DFT (PBE) gives HfVSe4 (P-3m1) a magnetic moment per atom of 0.2 μ_B/atom.
EAM (force field) gives tetragonal Mg3PdNi8 (P-4m2) a bulk modulus of 133 GPa.
DFT (PBEsol) predicts that tetragonal ordered Ge0.75Si0.25 (P-4m2) (uniaxial [001] strain of +2%, laterally clamped) has an E(ε) − E(0) of 3.315 meV per atom and a uniaxial tensile stress (negative in compression) of 2.480 GPa.
HSE06 hybrid DFT gives beta-MnO2 (P42/mnm) (-1% biaxial strain in the (001) plane) a magnetic moment per atom of 0.0 μ_B/atom.
r2SCAN+D3(BJ)-ATM gives rhombohedral CdCu3SnSiO8 (R3m) a mean atomic volume of 11 Å3/atom.
r2SCAN meta-GGA gives hexagonal BaZrTe3 (P63/mmc) a N(E) within ~0.2 eV of EF of 0.342 states/eV per atom.
In experiments on BaTiO3 (Amm2), a = 3.984, b = 5.674, c = 5.692 Å (diffraction, on the paper's own axes). In experiments on unstrained BaTiO3 (phase not stated), the density is 6.02 g/cm³ (with 0.45 wt% Fe2O3). DFT (PBE) predicts that orthorhombic barium titanate (under biaxial strain of +0.5% in the (001) plane) has a length of lattice vector a of 4.002 angstrom, a unit-cell edge length b of 5.837 angstrom, a c-axis length of 5.845 angstrom, a density of 5.672 g/cm3, a mean nearest-neighbor separation of 2.070 angstrom and a shortest center-to-vertex distance in the O coordination polyhedron of 1.849 angstrom.
r2SCAN meta-GGA gives SrPbTi2O6 (P4/mmm) (at 6 GPa) a calculated minimum direct band gap of 2.510 eV.
In the lab, SiC (3-layer polytype, F-43m) shows a highest zone-centre phonon of 795 cm⁻¹ (Raman). DFT (PBEsol) predicts that 4H-silicon carbide (remark: without LO-TO splitting) has a highest Γ-point phonon frequency of 906 cm⁻¹.
Experiment gives TeO3 (R-3c) a band gap of 3.25 eV (VF3-type rhombohedral (phase I, beta-TeO3), powder). GW (G0W0@PBE) predicts that rhombohedral tellurium trioxide (TeO3) (R-3c) has a calculated electronic band gap of 2.8 eV.
DFT (PBEsol) gives LuAl2BO6 (R32) a density of 5.966 g/cm3, a mean nearest-neighbor separation of 1.687 angstrom, a length of lattice vector a of 4.885 angstrom, a c-axis length of 13.56 angstrom and an average nearest-neighbor distance at the 3-coordinate Lu site of 2.016 angstrom.
revTPSS gives monoclinic ordered Sn0.25Ge0.75S0.25Se0.75 (Pm) a directionally averaged hole effective mass (harmonic mean) of 0.321 m0.
HSE06@PBE predicts that orthorhombic Pb3F5Br (Cmc21) (at 4.5 GPa) has a calculated electronic band gap of 4.5 eV.
MACE-MPA-0 (machine-learned potential) gives hexagonal Pd6GeSi2 (P-6) a Hill-averaged shear modulus GH of 48.95 GPa, a Young's modulus (Voigt–Reuss–Hill average) of 133.3 GPa, an elastic stiffness c11 of 221.4 GPa, an elastic stiffness c12 of 131.3 GPa, an elastic stiffness c13 of 142.4 GPa and an elastic stiffness c33 of 179.6 GPa.
PBE+U predicts that K2MnAlF7 (Imma) has a highest spin magnetic moment among all atomic sites of 4.680 μ_B.
GW (G0W0@PBE) predicts that zinc blende Si0.5Ge0.5 (under biaxial strain of -1.6% in the (001) plane) has a calculated minimum direct band gap of 2.727 eV.